{"compound": "NaCl-type YS", "method": "DFT-r2SCAN", "lattice parameter along the a axis [Å]": 5.525, "density [g/cm^3]": 4.763, "⟨d_NN⟩ [Å]": 2.763, "shortest interatomic distance [Å]": 2.763, "measured": "a = 5.487 Å (diffraction), density = 4.95 g/cm³"}
{"compound": "montroydite (HgO)", "space_group": "Pnma", "system": "Ge substituting for Hg, 1 in 16", "method": "r2SCAN+rVV10", "lattice parameter along the a axis [Å]": 6.629, "b [Å]": 5.270, "lattice parameter c [Å]": 3.636, "average distance from the impurity site to the 2 nearest atoms [Å]": 1.752, "change in average atomic volume [%]": -1.358}
{"compound": "Hf2Nb3C5", "space_group": "C2/m", "system": "Mo substituting for Nb (site 1 of 2), 1 in 9", "method": "DFT-r2SCAN", "lattice parameter along the a axis [Å]": 5.549, "b [Å]": 3.204, "lattice parameter c [Å]": 13.22, "average distance from the impurity site to the 6 nearest atoms [Å]": 2.252, "change in average atomic volume [%]": -0.593}
{"compound": "MnAu5Al", "space_group": "P4/mmm", "method": "DFT-r2SCAN", "lattice parameter along the a axis [Å]": 4.203, "lattice parameter c [Å]": 6.991}
{"compound": "HfTi4NbN6", "space_group": "P3m1", "method": "DFT-r2SCAN", "lattice parameter along the a axis [Å]": 3.049, "lattice parameter c [Å]": 14.99}
{"compound": "alpha-TiAu", "system": "molybdenum dopant on a gold site, 1 in 16", "method": "DFT-r2SCAN", "lattice parameter along the a axis [Å]": 3.347, "lattice parameter c [Å]": 6.021, "average distance from the impurity site to the 14 nearest atoms [Å]": 3.020, "change in average atomic volume [%]": 0.195}
{"compound": "Cd2Zn2S3Se", "space_group": "P3m1", "method": "DFT-r2SCAN", "lattice parameter along the a axis [Å]": 4.021, "lattice parameter c [Å]": 13.28, "density [g/cm^3]": 4.740, "⟨d_NN⟩ [Å]": 2.401, "mean interatomic distance between selenium and its 4 nearest neighbouring atoms [Å]": 2.509}
{"compound": "Ti4AuIn3", "space_group": "P4/mmm", "method": "DFT-r2SCAN", "lattice parameter along the a axis [Å]": 2.971, "lattice parameter c [Å]": 16.66}
{"compound": "Pt2Si", "space_group": "P31m", "method": "DFT-PBEsol", "lattice parameter along the a axis [Å]": 6.486, "lattice parameter c [Å]": 3.550}
{"compound": "MgY3O", "space_group": "C2/m", "method": "DFT-r2SCAN", "lattice parameter along the a axis [Å]": 6.838, "b [Å]": 6.838, "lattice parameter c [Å]": 4.835}
{"compound": "Nb4Ir3Rh", "space_group": "Pmmm", "method": "DFT-r2SCAN", "lattice parameter along the a axis [Å]": 3.863, "b [Å]": 4.045, "lattice parameter c [Å]": 8.080}
{"compound": "Co3Ag2Cu2", "space_group": "R3m", "system": "nickel dopant on a copper site (site 2 of 2), 12.5% Ni", "method": "DFT-r2SCAN", "lattice parameter along the a axis [Å]": 2.636, "lattice parameter c [Å]": 45.31, "average distance from the impurity site to the 12 nearest atoms [Å]": 2.622, "change in average atomic volume [%]": -0.312}